We ran PET-MAD (a learned potential that was trained on r2SCAN), at its own relaxed structure and not DFT's on D022 TiAl3 [I4/mmm] and found that its volume is 15.6 Å³ per atom.

When rock-salt CaS [No. 225] is calculated with PET-MAD (a learned potential that was trained on r2SCAN), at its own relaxed structure and not DFT's, the volume is 23.2 Å³ per atom. Measurements on it find a volume of 23.03 Å³/atom (diffraction).

We ran BLYP on hexagonal Hf5Sn3 intermetallic [No. 193] and found that its volume is 23.0 Å³ per atom. When Hf5Sn3 (P63/mcm) is measured, the volume is 21.79 Å³/atom (diffraction).

When Cd4As2Br3 [Pa-3] is calculated with PBE0, the volume is 29.4 Å³ per atom. When it is measured, the volume is 27.95 Å³/atom (150 K, diffraction).

When Cu2MgSiS4 [Pmn21] is calculated with rev-vdW-DF2, the volume is 18.8 Å³ per atom. Experimentally, Cu2MgSiS4 (Pmn21) has a volume of 18.83 Å³/atom (293 K, diffraction).

When magnetite (Fe3O4) is calculated with PBE0, the volume is 10.6 Å³ per atom. As measured, Fe3O4 (Fd-3m) has a volume of 10.58 Å³/atom (293 K, diffraction).

We ran HSE06 hybrid DFT on half-Heusler HfPtSn and found that its volume is 21.2 Å³ per atom. In the lab, it shows a volume of 20.94 Å³/atom (diffraction).

We ran PBE+U on CoP2 [P21/c] and found that its volume is 13.1 Å³ per atom.